Computed values

Calculations on ZrNb3Mo2N6 (P3m1) (+2.4% biaxial strain in the (0001) plane) with r2SCAN meta-GGA yield a density of states within about 0.4 eV of the Fermi level of 0.411 states/eV per atom.
With r2SCAN+D3(BJ), we obtain for As2B3InN6 (P3m1) a density of states within about 0.4 eV of the Fermi level of 0.206 states/eV per atom.
Calculations on Ge3PbSi2 (F222) with GGA-PBE yield a density of states within about 0.4 eV of the Fermi level of 0.130 states/eV per atom and an energy relative to the C222 order of 0.250 meV/atom.
Calculations on CoFeNi9Pt (P4mm) with GGA-PBE yield a density of states within about 0.4 eV of the Fermi level of 1.271 states/eV per atom, a spin polarisation near the Fermi level of -61.27 % and a largest spin moment on one atom of 2.869 μB.
Calculations on Cu3Au-type MnPt3 (non-spin-polarized) with r2SCAN+rVV10 yield a density of states within about 0.4 eV of the Fermi level of 1.810 states/eV per atom and an energy relative to the ferromagnetic start of 2630 meV per Mn atom.
Calculations on N3Ta2Zr (C2/m) (-0.75% axial strain in the [001] direction) with GGA-PBE yield a density of states within about 0.4 eV of the Fermi level of 0.387 states/eV per atom, an energy relative to the unstrained cell of 0.688 meV/atom and a uniaxial stress, positive in tension of -2.550 GPa.
With r2SCAN meta-GGA, we obtain for CdCu2O6Sn3 (P4mm) a density of states within about 0.4 eV of the Fermi level of 0.228 states/eV per atom and a spin polarisation near the Fermi level of -6.84 %.
Calculations on ZnMnTe2 (Pmmm) (+2.25% biaxial strain in the (010) plane) with GGA-PBEsol yield a density of states within about 0.4 eV of the Fermi level of 0.302 states/eV per atom, a largest spin moment on one atom of 3.850 μB, an energy relative to the unstrained cell of 7.124 meV/atom and a mean in-plane stress, positive in tension of 2.271 GPa.
Calculations on Ta6AlGeC4 (P-6m2) with PBEsol+SOC yield a density of states within about 0.4 eV of the Fermi level of 0.323 states/eV per atom.
With DFT-LDA, we obtain for Bi5Ga6Sb (Pmm2) a density of states within about 0.4 eV of the Fermi level of 0.101 states/eV per atom.
Calculations on C2NbTa (P-6) ((0001) plane strained biaxially by -0.8%) with DFT-LDA yield a density of states within about 0.4 eV of the Fermi level of 0.544 states/eV per atom.
With GGA-PBE, we obtain for Co2Fe3Rh (Pmma) (-0.8% axial strain in the [001] direction) a density of states within about 0.4 eV of the Fermi level of 0.822 states/eV per atom, a spin polarisation near the Fermi level of -57.72 %, a largest spin moment on one atom of 2.964 μB, an energy relative to the unstrained cell of 0.318 meV/atom and a uniaxial stress, positive in tension of -0.917 GPa.
Calculations on PbSi2S (Cm) with r2SCAN+rVV10 yield a density of states within about 0.4 eV of the Fermi level of 0.244 states/eV per atom.
With PBEsol+U, we obtain for OV (I-4m2) (lattice fixed to that of FeO) a density of states within about 0.4 eV of the Fermi level of 0.379 states/eV per atom and a largest spin moment on one atom of 1.880 μB.
With WC, we obtain for Al5Ti (P-3m1) a density of states within about 0.4 eV of the Fermi level of 0.536 states/eV per atom.
With r2SCAN meta-GGA, we obtain for NbSSe3W (P3m1) a density of states within about 0.4 eV of the Fermi level of 0.396 states/eV per atom.
With GGA-PBEsol, we obtain for RbOs2O6 (Fd-3m) (+3% uniaxial strain along [001], other dimensions held) a density of states within about 0.4 eV of the Fermi level of 0.637 states/eV per atom, an energy relative to the unstrained cell of 8.485 meV/atom and a uniaxial stress, positive in tension of 6.524 GPa.
Calculations on Co9S8 (Fm-3m) (+0.75% biaxial strain in the (001) plane) with GGA-PBEsol yield a density of states within about 0.4 eV of the Fermi level of 0.454 states/eV per atom.
Calculations on Cu6S5Se (P3m1) with GGA-PBEsol yield a density of states within about 0.4 eV of the Fermi level of 0.307 states/eV per atom.
With GGA-PBEsol, we obtain for Ba3O7Ru2 (I4/mmm) (-2% axial strain in the [001] direction) (remark: doubtful) a density of states within about 0.4 eV of the Fermi level of 0.502 states/eV per atom and a largest spin moment on one atom of 1.134 μB.
Calculations on CaO8Rh3Sr (R3m) with r2SCAN meta-GGA yield a density of states within about 0.4 eV of the Fermi level of 0.494 states/eV per atom, a spin polarisation near the Fermi level of -18.65 % and a largest spin moment on one atom of 0.158 μB.
With GGA-PBE, we obtain for Ir3O8 (Cmmm) a density of states within about 0.4 eV of the Fermi level of 0.713 states/eV per atom.
With PBE+D3(BJ), we obtain for Al3As3Bi2In3Sb (Cm) a density of states within about 0.4 eV of the Fermi level of 0.127 states/eV per atom.
With optB88-vdW, we obtain for infinite-layer FeO2Sr (AFM, alternating (001) planes) a density of states within about 0.4 eV of the Fermi level of 0.517 states/eV per atom, a largest spin moment on one atom of 2.946 μB and an energy relative to the ferromagnetic start of 107.1 meV per Fe atom. Experimentally, FeO2Sr (P4/mmm) has an ordered moment of 3.6 μB (for Fe, at 10 K, by neutron diffraction, on a powder).